According to DD-RSH-CAM, BiGaO2S (P4mm, no. 99) has a calculated band gap E_g of 2.80 eV. At the SevenNet-0 (machine-learned potential) level, Li2Cd2PSb (R3m, no. 160) shows a K_0 of 41 GPa. At the AM05 level, BaBiO2I (I4mm, no. 107) shows an average volume per atom of 24.3 Å³/atom. When BaBiO2I (Cmcm) is measured, the volume is 24.69 Å³/atom (diffraction). According to HSE06, Pt2CuAl (Pmmm, no. 47) has an average volume per atom of 13.8 Å³/atom.